Calculated properties

1. rhombohedral Li2TaNbO6 (R-3), -3.6% strain along [0001], no Poisson relaxation: HSE06@PBE computed smallest direct gap 4.865 eV
2. hexagonal CsSr2AsCl2 (P-6m2), [0001]–[1-100] shear strain: +2.25%: WC computed smallest direct gap 0.490 eV
3. ZnInAlO4 (Imma), -4.5% uniaxial strain along [010], other dimensions held: r2SCAN meta-GGA computed smallest direct gap 3.094 eV
4. brannerite-type zinc metavanadate (C2/m), -3.6% [010] uniaxial strain: GLLB-SC computed smallest direct gap 3.835 eV; vs observed: unstrained ZnV2O6 (C2/m): smallest direct gap 2.6 eV (powder, diffuse reflectance)
5. Ge2BiSbTe5 (Cm): vdW-DF-cx (remark: doubtful: the gap is so narrow that the bands may be crossed or inverted) computed smallest direct gap 0.225 eV
6. monoclinic LuScSi2O7 (C2): HSE06 hybrid DFT (remark: doubtful) computed smallest direct gap 5.277 eV
7. tetragonal barium titanium oxide (P4mm), +2.4% (110) biaxial strain: GW (G0W0 from PBEsol) computed smallest direct gap 3.859 eV; vs observed: unstrained BaTiO3 (tetragonal, P4mm): smallest direct gap 3.05 eV (single crystal, 298 K, from k^2 extrapolation, optical absorption edge)
8. rhombohedral bismuth oxytelluride (R3m): DFT-LDA computed smallest direct gap 0.474 eV
9. trigonal BaK2S2 (P-3m1), +1% [11-20] uniaxial strain: B3PW91 computed smallest direct gap 4.322 eV
10. cubic K4SnS4 (P-43m): PBE0@PBE computed smallest direct gap 3.598 eV
11. tetragonal ordered Zr0.5Hf0.5O2 (P-4m2): GW (G0W0 from LDA) computed smallest direct gap 6.263 eV
12. orthorhombic GaAl2P3 (Cmc2_1), 56% unlike-species pairs, Cmc21 ordering: HSE06@PBE computed smallest direct gap 2.483 eV
13. SiS2-type beryllium dichloride, +1% (100) biaxial strain: GW (G0W0 from PBE) computed smallest direct gap 9.385 eV
14. In3Ga2BN6 (P3m1), at 2.5 GPa: HSE06@PBE computed smallest direct gap 1.188 eV
15. monoclinic AlB5N4P2 (Cm), 2 GPa: PBE0@PBE computed smallest direct gap 3.043 eV
16. PbCd2SSe2 (P-3m1), +3.6% biaxial strain in the (0001) plane, other dimensions held: GLLB-SC computed smallest direct gap 1.319 eV
17. monoclinic BiSb3SeTe5 (Cm): r2SCAN+D3(BJ) computed smallest direct gap 0.300 eV
18. trigonal Sc2InGaO6 (P-3m1), +1.6% (0001) biaxial strain: DFT (PBEsol) computed smallest direct gap 1.942 eV
19. kyanite (Al2SiO5) (P-1), 3 GPa: HSEsol computed smallest direct gap 7.915 eV; vs observed: Al2SiO5 (kyanite, P-1) at ambient pressure: band gap 9.4 eV (300 K, normal-incidence specular reflectance)
20. orthorhombic GeSi2N4 (Imma), [010]–[001] shear strain: +3.38%: HSE06@PBE computed smallest direct gap 3.053 eV
21. trigonal ordered K0.5Na0.5Cl (P-3m1), +0.75% (0001) biaxial strain: PBE0 computed smallest direct gap 6.979 eV
22. rhombohedral Zr3Si3N8 (R3), +1.2% (0001) biaxial strain: mBJ computed smallest direct gap 3.205 eV
23. rhombohedral AlSc3O6 (R3), +1.5% [0001] uniaxial strain: DFT (PBE) computed smallest direct gap 4.428 eV
24. trigonal Li2SnN2 (P-3m1), +1.5% [0001] uniaxial strain: GW (G0W0 from LDA) computed smallest direct gap 3.235 eV